Computed values

HSEsol gives a Zn₃SSeTe(100) slab [Imm2] (d_slab = 4.0 Å) a calculated bandgap of 2.8 eV.
HSE06 predicts that the (10-11) surface of Cr8Ru5 [R-3m] (11.8 Å film) has a calculated bandgap of 0.0 eV.
PBEsol gives gallium(I) tetrachloroaluminate [P2₁/c] a calculated bandgap of 4.2 eV.
r²SCAN+SOC gives CaPtAs [P6̄m2] a calculated bandgap of 0.0 eV. As measured, CaPtAs (I41md) has a band gap of 0 eV (a metal, no gap).
GAM predicts that Zr₄NiP [P4/mcc] has a calculated bandgap of 0.0 eV.
HISS predicts that the (11-20) surface of AcCuTeO6 [P312] (10.4 Å film) has a calculated bandgap of 2.2 eV.
HSE12s predicts that a Ca₂RhF₈(001) slab [C2/m] (d_slab = 8.5 Å) has a calculated bandgap of 3.0 eV.
HSE06 predicts that Sn₄Ge₆S₂Te₇Se [Pm] has a calculated bandgap of 0.3 eV.
PBEsol predicts that Sr₄Ag₆AlGaSn₈ [I4̄2m] has a calculated bandgap of 0.0 eV.
PBEsol gives a MnRh₂Ga(110) slab [Fm3̄m] (d_slab = 8.4 Å) a calculated bandgap of 0.0 eV.
TASK predicts that a NaCdPS₄(100) slab [I4̄] (d_slab = 9.6 Å) has a calculated bandgap of 3.6 eV.
HISS gives a CsPSSe₂(110) slab [Immm] (d_slab = 11.4 Å) a calculated bandgap of 3.0 eV.
HSE06 predicts that the (100) surface of MgPb4S4Se [Imm2] (8.1 Å film) has a calculated bandgap of 2.1 eV.
r²SCAN+D4 predicts that the (010) surface of CsRbHOCl [Cm] (10.8 Å film) has a calculated bandgap of 2.6 eV.
HSE06 predicts that a TiVSi₄(001) slab [C2/m] (d_slab = 7.1 Å) has a calculated bandgap of 0.0 eV.
HSE06 gives the (10-10) surface of Li2BaMg2Si2 [R-3m] (3.9 Å film) a calculated bandgap of 0.0 eV.